DFT results

Crystal	Space group	Case	Functional	Remark	Result	expt.
HfZrTi2O8	C222, no. 21	-	DFT (PBE)	-	average ε_∞ 5.488; polarization-averaged long-wavelength refractive index 2.343	-
hexagonal WO3	P6/mmm, no. 191	-	PBE0	-	computed VBM–CBM gap 2.44 eV	WO3 (P6/mmm): band gap 2.81 eV (nanostructure, UV-vis diffuse reflectance)
rutile HfO2(100) slab	P4_2/mnm, no. 136	12.1 Å film	DFT (r2SCAN)	doubtful: it includes the strain energy of another functional's geometry	surface energy γ 1.51 J/m^2	-
AlGa2B3P6	Cm, no. 8	-	DFT-LDA	doubtful: it includes the strain energy of another functional's geometry	E_f -0.18 eV per atom	-